Q: What does r²SCAN give for ordered LiMgAl0.5Ga0.5O3 [C2] (remark: doubtful)?
A: The reciprocal of the direction-averaged inverse hole effective mass is 1.261 m0.

Q: What does Tersoff (force field) give for β-BeO (+3% uniaxial strain along [100])?
A: The atomic volume is 8.1 A^3/atom.
When unstrained BeO (P42/mnm) is measured, the volume is 6.97 Å³/atom (diffraction).

Task: estimate the MACE-MPA-0 (machine-learned potential) result for TiVW2N4 [Pmm2].
Answer: atomic volume 9.6 A^3/atom

Q: What does SevenNet-0 (machine-learned potential) give for Ga7AlN5As3 [P3m1] (-1.5% biaxial strain in the (0001) plane)?
A: The lowest zone-center optical phonon frequency (negative if imaginary) is 54.41 cm⁻¹.